Simulation summary

tetragonal CaCu₂SiS₄ [I4̄2m, tetragonal]
functional: r2SCAN+D3(BJ)
average volume per atom: 19.1 Å³ per atom

GaAl3N4 [P-4m2], -2.4% biaxial strain in the (001) plane
functional: DFT-r2SCAN
average volume per atom: 10.4 Å³ per atom

thortveitite-type Sc₂Si₂O₇, at p = 3 GPa
functional: rigid-ion Morse (force field)
average volume per atom: 11.5 Å³ per atom
measured: Sc2Si2O7 (C2/m) at ambient pressure: volume = 11.47 Å³/atom (diffraction)

WPt2Ni [P4/mmm]
functional: DFT-HSE06
average volume per atom: 14.2 Å³ per atom